HfTl<sub>2</sub>O<sub>3</sub> in P-3 | r2SCAN+rVV10 | formation enthalpy -2.24 eV per atom
Ir<sub>3</sub>Os<sub>5</sub>W<sub>5</sub>Ti<sub>3</sub>Li<sub>3</sub>Si<sub>8</sub> in Amm2 | r2SCAN meta-GGA | B<sub>0</sub> 223 GPa
GeSi<sub>8</sub>C<sub>9</sub> in P6<sub>3</sub>cm | r2SCAN meta-GGA | high-frequency dielectric constant ε<sub>∞</sub> (r2SCAN) 6.72
Li2MgSiTe4 in I-4, (112) surface | r2SCAN+rVV10 | surface energy 0.52 J/m2
BP in P6<sub>3</sub>mc | HSE06 hybrid DFT | calculated smallest direct gap 3.77 eV | crystal density 3.00 g/cm3 | formation energy with respect to competing phases -302 meV/atom [observed: BP (F-43m): smallest direct gap 4.25 eV (film, photo- and electroreflectance), density 2.89 g/cm³]
In<sub>2</sub>SiF<sub>6</sub> in P-3m1 | r2SCAN meta-GGA | magnetic moment 0.00 μB/atom
Al<sub>3</sub>YTe<sub>6</sub> in P2/m | r2SCAN+rVV10 | magnetic moment 0.00 μB/atom
CaCdAsO<sub>5</sub>H in C2/c | a hybrid's calculation of manganese's light (HSE06 ΔSCF on r2SCAN+U's structure, scaled to measurement) | emission energy E<sub>em</sub> of Mn²⁺ 1.96 eV
Y2ZrN3 in P63/mmc | r2SCAN meta-GGA | B<sub>0</sub> 196 GPa
Ni(NO3)2 in Pa-3 | r2SCAN+U+rVV10 (remark: the magnetic order is undecided) | magnetic moment 0.22 μB/atom
Ga2GeAs2 in R3m | a learned potential, on a structure that the potential relaxed and DFT didn't | MLIP-relaxed volume (no DFT relaxation) 22.58 Å³ per atom | energy of formation ΔE<sub>f</sub> from a machine-learned interatomic potential at the geometry optimized with that potential rather than DFT -0.349 eV per atom | MLP-predicted formation energy with respect to competing phases for a structure relaxed by the MLP only, without DFT 20 meV/atom
GaAl3O6 in Imm2 | HSE06 hybrid DFT | calculated electronic band gap 4.44 eV [observed: GaAl3O6 (alloy, R-3c): band gap 7.88 eV (film, XPS energy-loss onset)]
Ni<sub>6</sub>ScSi<sub>4</sub> in P-6m2 | r2SCAN meta-GGA | cell volume per atom 12.0 Å³ per atom
SnCd<sub>6</sub>Hg<sub>3</sub>Li<sub>2</sub>Te<sub>4</sub>Se<sub>8</sub> in P-4, V<sub>Cd</sub>[0] | r2SCAN+rVV10 | vacancy-induced change in total magnetic moment 0.00 Bohr magnetons
GaInS<sub>2</sub> in C2/c | the study of doping limits (r2SCAN+rVV10, against HSE06's band edges) | p-type doping limit above the VBM 0.73 eV
Pd<sub>4</sub>Co<sub>2</sub>Cr in C2/m | r2SCAN meta-GGA | maximum local magnetic moment 3.36 Bohr magnetons | magnetisation μ<sub>0M</sub> 0.57 T | unsigned degree of spin polarisation at E<sub>F</sub> 38 % | energy of the lowest non-ferromagnetic order relative to the ferromagnetic state -54 meV per magnetic atom
zincite (ZnO), (10-10) surface plane, on: cation | r2SCAN meta-GGA | adsorption energy E<sub>ads</sub> of H<sub>2</sub>O on a surface metal or metalloid cation -1.12 eV | adsorption energy E<sub>ads</sub> of NH<sub>3</sub> on a surface metal or metalloid cation -1.18 eV | adsorption energy difference (H<sub>2</sub>O minus NH<sub>3</sub>) at a metal or metalloid cation site 0.06 eV
Re<sub>2</sub>WRuNi<sub>2</sub>O<sub>11</sub>F in Amm2 | r2SCAN meta-GGA (remark: the magnetic order is undecided) | maximum local magnetic moment 1.58 Bohr magnetons | magnetisation μ<sub>0M</sub> 0.18 T | unsigned degree of spin polarisation at E<sub>F</sub> 100 % | energy of the lowest non-ferromagnetic order relative to the ferromagnetic state 4 meV per magnetic atom
ScYS<sub>3</sub> in Pnma | evGW0 from r2SCAN | minimum vertical QP gap in eigenvalue-only self-consistent GW with fixed W (evGW0) 3.74 eV
Mo<sub>3</sub>K<sub>2</sub>O<sub>10</sub> in C2/c | r2SCAN meta-GGA | crystal density 3.57 g/cm3 | formation energy with respect to competing phases 8 meV/atom | cohesive energy 5.34 eV per atom [observed: density 3.6 g/cm³ (single crystal, experimental density, direct density measurement)]
α-Hg in R-3m, no spin | r2SCAN+rVV10 | crystal density 13.37 g/cm3 | cohesive energy 0.74 eV per atom | density of states at the Fermi energy 0.293 per eV per atom [observed: Hg (rhombohedral A10, R-3m): density 14.193 g/cm³ (234 K); Hg (solid, R-3m): cohesive energy 68 kJ/mol]
α-Ge<sub>3</sub>N<sub>4</sub> | HSE06 hybrid DFT | calculated smallest direct gap 3.88 eV | calculated energy gap including spin-orbit interaction 3.83 eV | crystal density 5.25 g/cm3 | formation energy with respect to competing phases -87 meV/atom [observed: density 5.25 g/cm³ (α)]
WTe5S4O30 in P-1 | r2SCAN+D4 | formation enthalpy -1.17 eV per atom
AlFeCa<sub>3</sub>Si<sub>3</sub>O<sub>12</sub> in Ia-3 | r2SCAN+U | crystal density 3.72 g/cm3 | formation energy with respect to competing phases 3 meV/atom